Simulation summary

With HSE06, we obtain for tetragonal silicon disulfide a highest zone-centre vibrational wavenumber from HSE06, excluding the LO shift of 553 cm^-1, a Raman scattering efficiency of the strongest peak in the 150–450 cm⁻¹ range (HSE06) of 663.7 10⁻⁹ per cm and steradian, a total Raman scattering efficiency in the 150–450 cm⁻¹ range (HSE06, LO modes excluded) of 838.4 10⁻⁹ per cm and steradian, a Raman area ratio A_peak/A_total (strongest peak within 150–450 cm⁻¹ over full spectrum, HSE06) of 65 % and a Raman shift of the strongest line from 150 to 450 cm⁻¹ calculated with HSE06 of 316 cm^-1. In experiments on SiS2 (bulk chain structure of edge-sharing tetrahedra, Ibam), the highest zone-centre phonon is 630 cm⁻¹ (Raman).

Calculations on Rb2HgSnTe4 (I-42m) with perturbation theory (r²SCAN) yield a high-frequency dielectric constant ε∞ used in the AMSET calculation of 7.5.

Calculations on sulvanite-type copper vanadium selenide with Boltzmann equation in r²SCAN+rVV10 yield a coherence fraction κC/(κP + κC) at 300 K from r2SCAN BTE calculations of 0.89 %, a κL,max/κL,min at 300 K (r2SCAN, BTE) of 1.00, a r2SCAN BTE phonon thermal conductivity κph in the direction of poorest heat conduction at 300 K of 7.80 W/(m K), an average phonon broadening relative to mode frequency at 300 K from the BTE with the r2SCAN functional of 1.25 % and a directionally averaged lattice thermal conductivity κL at 300 K from the r2SCAN phonon BTE of 7.80 W/(m K). In the lab, it shows a thermal conductivity of 3.7 W/(m K) (polycrystal, 323 K).

Calculations on Ca3VN3 (Cmcm) (temperature: 300, mass of: V, mass: 181.0) with Boltzmann equation in the hybrid HSE06, with V's mass set to 181 yield a relative coherence contribution to the lattice thermal conductivity at 300 K (BTE, HSE06, mass of one element modified) of 4.64 %, a 4ph share of the total scattering rate of heat-carrying phonons at 300 K (HSE06 phonon BTE, mass substitution on one element) of 7.9 %, a MFP above which phonons carry half of the heat at 300 K (HSE06 Boltzmann transport, mass of one element altered) of 47.7 nm, a κ_lat(300 K) along the a axis from the BTE with HSE06 force constants and mass substitution on one element of 5.71 W/(m K), a b-axis lattice thermal conductivity κ_lat at 300 K with mass substitution on one element (HSE06, phonon BTE) of 6.19 W/(m K) and a lattice thermal conductivity along the c axis at 300 K (BTE, HSE06) with the atomic mass of one element altered of 7.45 W/(m K).

With r2SCAN, we obtain for the (01-15) facet of BiInTe (P-3m1) a vacuum work function of 3.9 eV.

With r2SCAN, we obtain for HoTiGe (P4/nmm) a ΔHf of -0.8 eV atom⁻¹.

Calculations on Ni4AlSi3 (R3) with r2SCAN yield a shear modulus μ of 77 GPa and an elastic modulus (E) of 204 GPa.

With G₀W₀@r²SCAN (with r²SCAN's spin-orbit coupling added), we obtain for BaGa2As2O7 (R32) a smallest direct bandgap in single-shot GW (G₀W₀) with spin–orbit effects of 6.83 eV and a calculated G₀W₀+SOC gap difference Eg(direct) − Eg(fundamental) of 0.09 eV.

Calculations on the (20-1) facet of La5Ni2Cu5 (C2/m) (spin-paired calculation) with r2SCAN yield a surface energy of 0.9 J m⁻².

With r2SCAN, we obtain for the (01-11) facet of Ni2GaAl2 (P-3m1) (spin-paired calculation) a vacuum work function of 4.4 eV.

With rev-vdW-DF2, we obtain for ZrBi (Cmcm) a ρ of 9.93 g cm⁻³, an energy above the lowest-energy combination of other phases of -40 meV per atom and a DOS at EF of 0.66 per eV per atom.

Calculations on calcium thiogallate (Cccm) with strained cells' stresses (r²SCAN) yield a P-wave modulus (AMSET input) of 78 GPa.

Calculations on Sr3TaAs3O (Pnma) with phonons at Γ and the response to a field (r²SCAN+rVV10) yield a static permittivity entered in the AMSET transport calculation of 11.8 and an effective polar phonon energy of 24 meV.

With r2SCAN, we obtain for MnCuZnGa (Pmmm) an average volume per atom of 13 Å^3/atom.

With HSE06, we obtain for Mg3MoN4 (Pmn21) a calculated minimum direct energy gap of 4.41 eV, a ρ of 3.67 g cm⁻³ and an energy above the lowest-energy combination of other phases of -42 meV per atom.

Calculations on the (111) surface of MnP-type PdGe (Pnma) with r²SCAN+rVV10 yield a vacuum work function of 4.7 eV.